Calculations on RbC8 (space group P6/mmm) (-1% uniaxial strain along [0001]) with DFT-LDA yield a volume per atom of 13 A^3/atom.
Calculations on Ag2PbO2 (space group C2/c) with CHGNet 0.3.0 (machine-learned potential) yield a volume per atom of 19 A^3/atom. Measurements on Ag2PbO2 (C2/c) find a volume of 17.34 Å³/atom (diffraction).
With DFT (PBEsol), we obtain for NiCuAl (space group I4mm) (+2% biaxial strain in the (100) plane) a volume per atom of 12 A^3/atom.
Calculations on AlBN2 (space group R3m) with DFT (PBE) yield a volume per atom of 8 A^3/atom.
With r2SCAN meta-GGA, we obtain for Ru2Ni (space group P4/nmm) (+1% biaxial strain in the (100) plane) a volume per atom of 13 A^3/atom.
With GFN1-xTB (tight binding), we obtain for In2GaP3 (space group P3m1) a volume per atom of 25 A^3/atom.
Calculations on AlB2-type YB2 (space group P6/mmm) with DFT (PBEsol) yield a volume per atom of 12 A^3/atom. When it is measured, the volume is 12.12 Å³/atom (diffraction).
With DFT (PBE), we obtain for HfZr2TiSe8 (space group P-4m2) a volume per atom of 24 A^3/atom.
With r2SCAN meta-GGA, we obtain for Y3InAlN5 (space group Cm) a volume per atom of 13 A^3/atom.
Calculations on TiMoN2 (space group P-6m2) (at 4 GPa) with PET-OMat-S (machine-learned potential) yield a volume per atom of 10 A^3/atom.
Calculations on BaPbTiSnO6 (space group Aem2) with DFT (PBE) yield a volume per atom of 15 A^3/atom.
With DFT-LDA, we obtain for La3Ni2B2N3 (space group I4/mmm) (+1.2% biaxial strain in the (001) plane) a volume per atom of 14 A^3/atom. Experimentally, unstrained La3Ni2B2N3 (I4/mmm) has a volume of 14.38 Å³/atom (diffraction).
With PBE+D3(BJ), we obtain for HfZrVTe6 (space group P3m1) a volume per atom of 27 A^3/atom.
Calculations on Ga2NP (space group P-6m2) with PBE+D3(BJ) yield a volume per atom of 20 A^3/atom.
With PET-MAD-S 1.6 (machine-learned potential), we obtain for MgZnTi2O6 (space group R3) (+0.5% biaxial strain in the (0001) plane) a volume per atom of 10 A^3/atom.
Calculations on enargite Cu3AsS4 (+1.5% biaxial strain in the (001) plane) with vdW-DF2 yield a volume per atom of 21 A^3/atom. When unstrained Cu3AsS4 (Pmn21) is measured, the volume is 18.46 Å³/atom (diffraction).
Calculations on WSiC2 (space group P6_3mc) (-1.5% uniaxial strain along [11-20]) with DFT (PBE) yield a volume per atom of 12 A^3/atom.
With r2SCAN meta-GGA, we obtain for GaAl2B3Sb6 (space group P3m1) a volume per atom of 23 A^3/atom.
Calculations on Cd6S3Te2Se (space group P31m) with Stillinger-Weber (force field) yield a volume per atom of 28 A^3/atom.
Calculations on CdHgPCl (space group P3m1) with MACE-MPA-0 (machine-learned potential) yield a volume per atom of 29 A^3/atom.
Calculations on magnesite (MgCO3) (space group R-3c) (+1.2% uniaxial strain along [11-20]) with PBE+D3 yield a volume per atom of 10 A^3/atom. When unstrained MgCO3 (R-3c) is measured, the volume is 9.29 Å³/atom (diffraction).
Calculations on AuInSeTe (space group P3m1) (at 2 GPa) with SevenNet-l3i5 (machine-learned potential) yield a volume per atom of 30 A^3/atom.
With MACE-MPA-0 (machine-learned potential), we obtain for PtNiSi2 (space group Pmn2_1) (-0.8% biaxial strain in the (100) plane) a volume per atom of 14 A^3/atom.
With SevenNet-0 (machine-learned potential), we obtain for tetragonal PbTiO3 (space group P4mm) (-1.5% uniaxial strain along [001]) a volume per atom of 14 A^3/atom. Measurements on unstrained PbTiO3 (P4mm) find a volume of 12.67 Å³/atom (158 K, diffraction).